Calculated properties

Formula; Symmetry; Method; Average volume per atom [Å^3/atom]; experiment
tetragonal Cs3CdBr5; I4/mcm, no. 140; DFT-r2SCAN; 41.1; volume = 40.29 Å³/atom (diffraction)
Cs3Bi; Fm-3m; DFT-PBE; 53.7; -
trigonal KPdO2(NO3); P3, no. 143; DFT-r2SCAN; 14.2; -
tetragonal Ba2MnV2O7; P-42_1m, no. 113; DFT-r2SCAN; 16.7; -
trigonal Rb2SnTeO6; P-31c, no. 163; r2SCAN+rVV10; 16.6; -
hexagonal Eu(OH)Cl; P6_3mc, no. 186; DFT-PBE; 18.6; -
rhombohedral GaCr3O6; R3, no. 146; DFT-PBE; 9.9; -
orthorhombic LuRhPtSi; Cmcm, no. 63; DFT-r2SCAN; 17.5; -
NaZnP; P4/nmm; DFT-r2SCAN; 18.6; -
tetragonal NaInSn2Sb4; I-4, no. 82; DFT-r2SCAN; 36.6; -
cubic Cs2CeF6; Fm-3m, no. 225; DFT-PBE; 25.3; -
orthorhombic BaAgO2Cl; Fmmm, no. 69; r2SCAN+rVV10; 19.5; -
NaVN2; Pna21; DFT-PBE; 13.9; -
cubic Th3Pt3Sb4; I-43d, no. 220; r2SCAN+rVV10; 24.2; -
LiMgF3; Pnma; DFT-r2SCAN; 9.8; -
Mn2P3; Pcca; DFT-r2SCAN; 13.1; -
monoclinic Na6Ni3Sn7O20; Pm, no. 6; r2SCAN+U; 11.9; -
tetragonal CoFe2Se4; I-42m, no. 121; r2SCAN+rVV10; 22.5; -
orthorhombic ordered Y2GeBr0.5Cl1.5; Pmm2, no. 25; HSEsol; 27.2; -
tetragonal Tb2NiN2; I4/mmm, no. 139; DFT-r2SCAN; 14.4; -
monoclinic LiFeW2O8; C2/c, no. 15; r2SCAN+U; 10.9; volume = 10.78 Å³/atom (diffraction)
rhombohedral AgI3; R-3m, no. 166; r2SCAN+rVV10; 38.2; -
orthorhombic Na2LiPO4; Cmc2_1, no. 36; DFT-r2SCAN; 12.0; -
Re3Te2Cl5; I-4; r2SCAN+rVV10; 26.0; -
cubic MnS (manganese monosulfide); P-43m, no. 215; DFT-PBE; 21.9; MnS (F-43m): volume = 21.95 Å³/atom (diffraction)
monoclinic AlBO3 (aluminum orthoborate); P2_1/c, no. 14; DFT-r2SCAN; 7.7; AlBO3 (R-3c): volume = 7.91 Å³/atom (diffraction)
tetragonal FeRh2Zn; P4/mmm, no. 123; DFT-r2SCAN; 13.2; -
Ti2CoCu3Al2; Pn-3m; DFT-PBE; 13.4; -
orthorhombic VO2 (vanadium dioxide); Imma, no. 74; DFT-r2SCAN; 10.9; VO2 (P21/c): volume = 9.79 Å³/atom (diffraction)
LaRh2Te2; P4/nmm; DFT-r2SCAN; 22.3; -
NiPtCl6; R-3; DFT-PBE; 21.3; -
tetragonal Hg7F13; I4/mmm, no. 139; DFT-r2SCAN; 14.7; -